{"compound": "tetragonal Cs4AuSF", "space_group": "I4mm, #107", "method": "r2SCAN with spin–orbit coupling", "valence spin splitting [meV]": 7, "valence spin splitting coefficient α [eV Å]": 0.05, "conduction spin splitting [meV]": 16, "conduction spin splitting coefficient α [eV Å]": 0.27}
{"compound": "hexagonal ScAgAl", "space_group": "P-62m, #189", "method": "r2SCAN", "interband ε2 (3 eV)": 12, "interband ε2 (5 eV)": 6.5}
{"compound": "Sc2Ru3Ga", "space_group": "R-3m", "method": "r2SCAN", "resistivity times mean free path along worst axis [×10⁻¹⁶ Ω m²]": 13.4, "spin polarisation of current [%]": 6}
{"compound": "rhombohedral MnAl2TiO6", "space_group": "R3, #146", "method": "r2SCAN+U shifted to the HSE06 gap", "refractive index at long wavelengths": 2.04, "electronic permittivity": 4.15, "refractive index at 589 nm": 2.11, "birefringence at long wavelengths": 0.056, "birefringence at 589 nm": 0.060, "Abbe number": 17}
{"compound": "tetragonal SrCoSi", "space_group": "P4/nmm, #129", "method": "r2SCAN+rVV10", "electrons per atom (filled shells, Co 3d)": 8.1, "band centre from the Fermi level (filled shells, Co 3d) [eV]": -1.96, "electrons per atom (filled shells, Si 3p)": 3.3, "band centre from the Fermi level (filled shells, Si 3p) [eV]": -2.96}
{"compound": "NdFeO3 perovskite", "method": "r2SCAN+U shifted to the HSE06 gap", "refractive index at long wavelengths": 2.21, "electronic permittivity": 4.90, "refractive index at 589 nm": 2.30, "birefringence at long wavelengths": 0.030, "birefringence at 589 nm": 0.032, "Abbe number": 20, "expt.": "electronic permittivity 5.36 (orthorhombic perovskite, single crystal, along a, 300 K, IR reflectivity above phonon frequencies), size of the birefringence 0.08 (single crystal, at 0-2.0 THz, between a and c axes, negligible temperature dependence, THz time-domain spectroscopy)"}
{"compound": "monoclinic Co3NiAs4", "space_group": "Pm, #6", "method": "r2SCAN", "shear modulus [GPa]": 76.5, "Young's modulus [GPa]": 196, "Poisson ratio": 0.28, "density [g/cm³]": 8.21, "hydrostatic bulk modulus [GPa]": 150, "universal anisotropy index": 0.30}
{"compound": "rhombohedral K2Ca2(CO3)3", "space_group": "R3, #146", "method": "r2SCAN", "energy above hull [meV/atom]": 7, "cohesive energy [eV/atom]": 5.64, "density [g/cm³]": 2.67}
{"compound": "tetragonal HfTiMnIn", "space_group": "P4mm, #99", "method": "r2SCAN", "bulk modulus [GPa]": 94}
{"compound": "triclinic VBO4", "space_group": "P-1, #2", "method": "r2SCAN with spin–orbit coupling", "valence spin splitting [meV]": 0.00, "valence spin splitting coefficient α [eV Å]": 0.00, "conduction spin splitting [meV]": 0.00, "conduction spin splitting coefficient α [eV Å]": 0.00}
{"compound": "Ti3GeN", "space_group": "Cmcm", "method": "r2SCAN", "colour CIELAB (L*)": 75, "colour CIELAB (a*)": 3, "colour CIELAB (b*)": 3, "colour CIELAB (C*)": 4}
{"compound": "Ti3MnRu2Al3", "space_group": "P-62m", "system": "99Ru Mössbauer spectrum", "method": "r2SCAN", "isomer shift against Ru metal (Ru) [mm/s]": -0.22, "quadrupole coupling (Ru) [mm/s]": 0.04, "field gradient Vzz (Ru) [×10²¹ V/m²]": 0.46, "field gradient's asymmetry (Ru)": 0.00}
{"compound": "tetragonal Sr5Mg4Ga", "space_group": "P4/mmm, #123", "method": "r2SCAN", "wavelength (dip in reflectance) [nm]": 660, "reflectance (dip in reflectance) [%]": 53}
{"compound": "hexagonal TiNbCAs", "space_group": "P6_3mc, #186", "method": "r2SCAN", "nearest neighbours (Ti–C) [Å]": 2.18, "nearest neighbours (Nb–C) [Å]": 2.24, "nearest neighbours (Ti–As) [Å]": 2.62}
{"compound": "Ba4GdMn3O12", "space_group": "R-3m", "method": "r2SCAN+U", "electrons per atom (filled shells, Mn 3d)": 4.8, "band centre from the Fermi level (filled shells, Mn 3d) [eV]": -3.51, "electrons per atom (filled shells, O 2p)": 5.0, "band centre from the Fermi level (filled shells, O 2p) [eV]": -1.97}
{"compound": "tetragonal TiTaAl6", "space_group": "P4/mmm, #123", "method": "r2SCAN", "unscreened plasma energy of free electrons [eV]": 2.93, "least unscreened plasma energy over polarisations [eV]": 2.62, "lowest plasmon [eV]": 17.26, "sunlight absorbed by an opaque piece [%]": 48, "daylight through a 10 nm film [%]": 16, "width of hyperbolic range [eV]": 0.00}